First-principles data

| Compound | Symmetry | Case | Functional | Volume per atom [Å3/atom] | experiment |
|---|---|---|---|---|---|
| HP-bismuth sesquioxide | - | (101̄0) in-plane biaxial strain of -0.8% | DFT-HSE06 | 16.1 | unstrained Bi2O3 (P-421c): volume 16.88 Å³/atom (diffraction) |
| Al3P2As | Imm2 | - | DFT-PBEsol | 21.2 | - |
| CaLa₂VO₆ | R3̄ | - | DFT-HSE06 | 13.2 | - |
| TiAgAl₃ | P3m1 | - | PET-MAD-S 1.6 (machine-learned potential) | 17.8 | - |
| InGa3PSb3 | P3m1 | - | DFT-PBEsol | 27.8 | - |
| RuPb₂ | I4/mcm | at a pressure of 4.5 GPa | DFT-PBEsol | 20.5 | - |
| SrCaRh4Sn4 | Cmmm | +3% uniaxial strain along [001] | DFT-PBEsol | 21.9 | - |
| NaAsSe₂ | R3̄m | - | DFT-PBEsol | 22.6 | NaAsSe2 (Pc): volume 25.47 Å³/atom (100 K, diffraction) |
| ZrTiFeAl3 | R3m | - | DFT (LDA) | 15.1 | - |
| PdNi₂Ga | P4/mmm | (110) in-plane biaxial strain of -0.8% | MS-PBEl | 12.2 | - |
| W₃Ti | Fm3̄m | - | DFT-HSE06 | 15.7 | - |
| ordered AlSb₀.₂₅As₀.₇₅ | P2₁ | - | DFT-r2SCAN | 22.5 | - |
| TaMnRu₂ | P4/mmm | - | GAM | 14.9 | - |
| ordered Rb₀.₅Cs₀.₂₅K₀.₂₅AgS | C2/m | (100) in-plane biaxial strain of +2% | DFT-PBEsol | 27.0 | - |
| ordered Bi₂AsTe₀.₅Se₁.₅ | Cm | - | DFT-r2SCAN | 30.0 | - |
| CaCd₃ | Pm3̄m | - | PBEsol+D3(BJ) | 22.1 | - |
| Ba₂Mn₂FeCoP₄ | C222 | at a pressure of 9 GPa | DFT-HSE06 | 16.2 | - |
| Ta₅W₂ | R3̄m | - | DFT-PBEsol | 17.0 | - |
| ZrAuRh | I4mm | - | DFT-r2SCAN | 17.6 | - |
| Ca2AuAg | P4/mmm | - | DFT (LDA) | 22.1 | - |
| Hf₂Ti₂BiSb | I4mm | - | DFT-r2SCAN | 20.7 | - |
| GaCl₂I | P1̄ | at a pressure of 1 GPa | MACE-MPA-0+D3(BJ) (machine-learned potential) | 29.8 | - |
| CaZnSi | I4₁md | - | DFT (LDA) | 19.9 | - |
| rhombohedral BaTiO3 | R3m | +0.8% biaxial strain in the (0001) plane | r2SCAN+rVV10 | 13.0 | unstrained BaTiO3 (R3m): volume 12.83 Å³/atom (diffraction) |